Crystal  Space group  System  Functional  Volume [Å³/atom]  measured
C15 ZrZn2  Fd-3m  -  DFT-r2SCAN  16.6  volume 16.86 Å³/atom (diffraction)
intermetallic Ce2FeRu3  R-3m, no. 166  -  r²SCAN+rVV10  17.3  -
CdIn2SiSb4  I-42m, no. 121  -  HSE06+D3  31.0  -
gamma-Ni31Si12  -  -  DFT-PBEsol  10.6  volume 11.01 Å³/atom (diffraction)
bismuth titanium oxide (BiTi2O6)  P-31m, no. 162  -  DFT-r2SCAN  11.8  -
LiMgAlSe3  P21  -  DFT-r2SCAN  24.3  -
intermetallic Ta3W2  I4/mmm, no. 139  -  DFT-r2SCAN  17.1  -
AgAl3As2Te2  P-4m2, no. 115  -  DFT-r2SCAN  26.6  -
intermetallic Hf2Ag  I4/mmm, no. 139  -  DFT-r2SCAN  20.4  -
lead titanium oxide (Pb3TiO5)  P21, no. 4  -  HSEsol  17.6  -
Ca4Zr4Ge7O25(CO3)  P1, no. 1  no spin  DFT-r2SCAN  13.3  -
Ba8Zr3Sb4O24  P-3m1, no. 164  -  DFT-HSE06  14.5  -
RbNaS2O7  P-1, no. 2  -  DFT-r2SCAN  14.8  -
Pd2Ag2Al  I4/mmm  -  DFT-PBEsol  15.1  -
BaMg2N2  P-3m1  -  DFT-r2SCAN  15.7  -
KZn4As2P  P4/mmm, no. 123  -  r²SCAN+rVV10  20.6  -
CuGa2AsS2  I-4m2, no. 119  -  DFT-HSE06  20.3  -
Heusler Ni2NbGa  Fm-3m, no. 225  -  DFT-r2SCAN  13.1  -
Cu4Hg8Ga3TaS16  I-4, no. 82  -  DFT-r2SCAN  22.3  -
lanthanum bismuth oxide (La3BiO7)  Cmcm, no. 63  -  DFT-HSE06  15.8  -
chromium nickel phosphide (Cr3NiP4)  Pm, no. 6  -  DFT-r2SCAN  12.7  -
lutetium indium oxide (LuInO3)  P63cm, no. 185  -  r²SCANh  13.5  -
Mg16Ge7Si8CN32  P1, no. 1  -  r²SCANh  10.9  -
scandium cobalt silicide (Sc2Co12Si7)  P-6, no. 174  -  DFT-r2SCAN  11.9  -
intermetallic La3AgSn3  Cmcm, no. 63  -  DFT-r2SCAN  30.1  -
UB4  P4/mbm  -  DFT-r2SCAN  10.1  volume 9.97 Å³/atom (diffraction)
Zn16Si7CO32  Cm, no. 8  -  r²SCANh  12.1  -
manganese platinum germanide (MnPt7Ge2)  I4/mmm, no. 139  -  DFT-r2SCAN  16.0  -
Er2Rh2Th2HfO12  C2/m, no. 12  -  DFT-r2SCAN  13.0  -
titanium silver carbide (Ti4AgC3)  P63/mmc, no. 194  -  DFT-PBEsol  11.9  -
barium zirconium nitride (Ba4ZrN4)  P-1, no. 2  -  DFT-r2SCAN  22.6  -
ThHg2  P63/mmc  -  DFT-r2SCAN  25.9  volume 25.12 Å³/atom (diffraction)